DFT results

Experimentally, ZrO2 (tetragonal, P42/nmc) has a smallest direct gap of 5.87 eV (film, nanostructure, 5 nm layers in Al2O3 nanolaminate, Al2O3 absorption subtracted, optical transmission and reflection).
Task: estimate the HSE06@PBE result for zirconium dioxide (#137) (+2% biaxial strain in (001), no Poisson relaxation).
Answer: calculated direct band gap 5.862 eV

Experimentally, unstrained SnO2 (P42/mnm) has a band gap of 3.6 eV (bulk).
Q: What does HSE06@PBE give for tetragonal rutile stannic oxide (-3% uniaxial strain parallel to [001])?
A: The calculated direct band gap is 2.932 eV.

Task: estimate the HSE06 result for a freestanding sheet of Mo2SeTe3.
Answer: calculated direct band gap 1.764 eV

In experiments on unstrained Si3N4 (P31c), the optical gap is 5.6 eV (powder, diffuse reflectance edge).
Task: estimate the GFN1-xTB (tight binding) result for alpha-silicon nitride (#159) (+1.5% biaxial strain in (0001), no Poisson relaxation).
Answer: calculated direct band gap 4.597 eV

When AlN (F-43m) is measured, the smallest direct gap is 5.93 eV (film, spectroscopic ellipsometry).
Q: What does PBE0@PBE give for AlN (Fm-3m)?
A: The calculated direct band gap is 7.820 eV.

Q: What does RPBE give for K2SbNbO6 (#25) (-3% biaxial strain in (100), no Poisson relaxation)?
A: The calculated direct band gap is 2.058 eV.

Q: What does HSE06@PBE give for potassium hydrogen difluoride (#140)?
A: The calculated direct band gap is 9.819 eV.

Task: estimate the GW (G0W0 from PBEsol) result for ScIn3N4 (#221).
Answer: calculated direct band gap 1.308 eV